Computed values

[r2SCAN] tetragonal Zr2Ag2GeSiAs2 in P-4m2: permittivity at 633 nm (ε1) = 6.7, permittivity at 633 nm (ε2) = 20
[r²SCAN+U] monoclinic La2NiGeO6 in C2/m: mean spins with what they induce (Ni) = 2 μB
[r2SCAN] Zr3IrC in Cmcm: resistivity times mean free path along worst axis = 32.3 ×10⁻¹⁶ Ω m²
[r2SCAN] Nb2V3Ni in P63/mmc: mean interband ε2 from 800 to 2500 nm = 55
[r2SCAN] monoclinic Li2Hg2TeO6 in C2/m: electron mass (at 20° from [10−1]) = 0.43 m_e, electron mass (along b) = 0.80 m_e, electron mass (at 21° from the normal to the bc plane) = 1.1 m_e
[r2SCAN] Sr2Au3Sn4Ge in P-4m2: interband ε2 (3 eV) = 14, interband ε2 (5 eV) = 5.5
[r²SCAN+rVV10] triclinic RbPBr3 in P-1: mean electron effective mass = 1.20 electron masses
[r²SCAN+rVV10] Sc2PuCl6 in C2/m: nearest neighbours (Sc–Cl) = 2.53 Å, nearest neighbours (Pu–Cl) = 2.81 Å
[r2SCAN] La4CoRu in P21/c: unscreened plasma energy of free electrons = 2.17 eV, least unscreened plasma energy over polarisations = 1.70 eV, lowest plasmon = 10.51 eV, plasmonic quality −ε1/ε2 at 633 nm = 0.12, sunlight absorbed by an opaque piece = 42 %, daylight through a 10 nm film = 22 %
[r²SCAN+rVV10] monoclinic La4NSe2S in P2/m: quadrupole coupling size (S) = 0.651 MHz, highest NQR line (S) = 0.327 MHz
[r2SCAN] hexagonal Y3RuAl3Sn2 in P-62m: mean Bader basin volume (Y) = 16.4 Å³, mean Bader basin volume (Ru) = 33.6 Å³, mean Bader basin volume (Al) = 14.2 Å³, mean Bader basin volume (Sn) = 36.1 Å³
[r²SCAN+U shifted to the HSE06 gap] monoclinic CrP2O6 in C2/c: refractive index at 589 nm (at 7° from c) = 1.54, refractive index at 589 nm (along b) = 1.56, refractive index at 589 nm (nearly perpendicular to the bc plane) = 1.59
[r2SCAN] orthorhombic MgCu5Ga7 in Imm2: unscreened plasma energy of free electrons = 5.52 eV, least unscreened plasma energy over polarisations = 4.84 eV, lowest plasmon = 14.80 eV, plasmonic quality −ε1/ε2 at 633 nm = 0.80, sunlight absorbed by an opaque piece = 23 %, daylight through a 10 nm film = 12 %
[r²SCAN+rVV10] trigonal CsNpSeS in P-3m1, 237Np Mössbauer resonance: mean isomer shift against NpAl2 = 23 mm/s
[r2SCAN] rhombohedral Ti3Rh3Ga2 in R3m: shear modulus = 90.6 GPa, Young's modulus = 233 GPa, Poisson ratio = 0.29, density = 8.49 g/cm³, hydrostatic bulk modulus = 184 GPa, universal anisotropy index = 0.21
[r²SCAN+U] monoclinic Ba3Mn2Ge4O14 in C2: elastic constant (C46) = -0.6 GPa
[r2SCAN] BaSn2 in I41/amd: states at the Fermi level = 0.46 per eV per atom
[r2SCAN] tetragonal Ca2Cu6P5 in I4/mmm: mean Bader basin volume (Ca) = 12.6 Å³, mean Bader basin volume (Cu) = 12.5 Å³, mean Bader basin volume (P) = 18.9 Å³
[r²SCAN+rVV10] monoclinic C14H12BClN2O2 in C2/m: volume = 10.0 Å³ per atom
[r2SCAN] CsIr(PO4)2 in R-3: volume = 15.4 Å³ per atom
[r2SCAN] monoclinic strontium stannate in C2/m: volume = 14.9 Å³ per atom [experiment: SrSnO3 (Pnma): volume = 13.07 Å³/atom (diffraction)]
[r2SCAN] monoclinic La4AgC in C2/c: resistivity times mean free path along worst axis = 32.8 ×10⁻¹⁶ Ω m²
[r2SCAN] monoclinic Sc6P2O in P21/c: reflectance (450 nm) = 33 %, reflectance (550 nm) = 41 %, reflectance (633 nm) = 45 %, reflectance (650 nm) = 46 %
[r2SCAN] monoclinic barium titanate in P21/m: field gradient Vzz (Ba) = -14.4 ×10²¹ V/m², field gradient's asymmetry (Ba) = 0.25, quadrupole coupling size (Ba) = 82.4 MHz, highest NQR line (Ba) = 41.6 MHz, field gradient Vzz (Ti) = 3.14 ×10²¹ V/m², field gradient's asymmetry (Ti) = 0.44 [experiment: BaTiO3 (P4mm): quadrupole coupling = 2.8 MHz (for Ba, for ¹³⁷Ba, at room temperature)]